1. monoclinic Ga2S3 [Cc], Al substituting for Ga (site 1 of 2), 1 in 16: HISS computed widest gap near the Fermi level 3.534 eV, computed gap between filled and empty levels 3.534 eV; vs experimental value: undoped Ga2S3 (Cc): band gap = 3.4 eV
2. cubic Tl₂ReCl₆ [No. 225]: DD-RSH-CAM (remark: not the ground state) computed widest gap near the Fermi level 4.026 eV, computed gap between filled and empty levels 4.026 eV, largest spin moment on one atom 2.720 μB
3. ADP (H₆PNO₄) [No. 122], Si atom occupying a N lattice site, substituted fraction x = 1/4: PBE0 (remark: doubtful: the run may have ended in a false, metastable or unconverged electronic or spin state) computed widest gap near the Fermi level 6.180 eV, computed gap between filled and empty levels 0.000 eV; vs experimental value: undoped H6PNO4 (I-42d): optical gap = 6.8 eV (approximate one-photon absorption edge)
4. galena (lead monosulfide) [No. 225], Si atom occupying a Pb lattice site, substituted fraction x = 1/16: HSE06 computed widest gap near the Fermi level 0.404 eV, computed gap between filled and empty levels 0.404 eV; vs experimental value: undoped PbS (Fm-3m): band gap = 0.42 eV (300 K)
5. orthorhombic silver orthothiophosphate (Ag₃PS₄) [No. 31], Ta atom occupying an Ag lattice site (site 1 of 2), substituted fraction x = 1/12: PBEsol computed widest gap near the Fermi level 0.469 eV, computed gap between filled and empty levels 0.469 eV; vs experimental value: undoped Ag3PS4 (Pmn21): optical gap = 2.43 eV (at room temperature, by diffuse reflectance)
6. tetragonal KTlTe₂ [No. 140], As atom occupying a Te lattice site, substituted fraction x = 1/16: HSE06 computed widest gap near the Fermi level 0.862 eV, computed gap between filled and empty levels 0.862 eV, net spin moment of the cell 1 μB, largest spin moment on one atom 0.393 μB
7. rhombohedral Ba₃W₂O₉ [No. 167], Se atom occupying a W lattice site, substituted fraction x = 1/4: r²SCAN+rVV10 computed widest gap near the Fermi level 3.400 eV, computed gap between filled and empty levels 3.400 eV
8. rhombohedral ScAlCl₆ [No. 146]: r²SCAN+D3(BJ) computed widest gap near the Fermi level 4.227 eV, computed gap between filled and empty levels 4.227 eV
9. orthorhombic BaMo₂F₈ [No. 71], neutral F vacancy (site 1 of 3), calculated in a cell of 33 atoms: HISS (remark: not the ground state) computed widest gap near the Fermi level 2.956 eV, computed gap between filled and empty levels 2.956 eV, net spin moment of the cell 19 μB, largest spin moment on one atom 2.081 μB
10. Tl3SCl [C2/m], neutral Tl vacancy (next to 3 Cl and 1 S), 30-atom cell: LDA computed widest gap near the Fermi level 0.266 eV, computed gap between filled and empty levels 0.000 eV
11. orthorhombic strontium tin oxide (SrSnO₃) [No. 20], neutral O interstitial, calculated in a cell of 40 atoms: DD-PBE0 computed widest gap near the Fermi level 4.409 eV, computed gap between filled and empty levels 4.409 eV; vs experimental value: undoped SrSnO3 (orthorhombic perovskite, Pnma): band gap = 4.27 eV (indirect)
12. tetragonal ordered Sn₀.₀₆₂₅Ge₀.₁₂₅Si₀.₈₁₂₅ [No. 111]: GW (G0W0@PBEsol) computed widest gap near the Fermi level 0.720 eV, computed gap between filled and empty levels 0.720 eV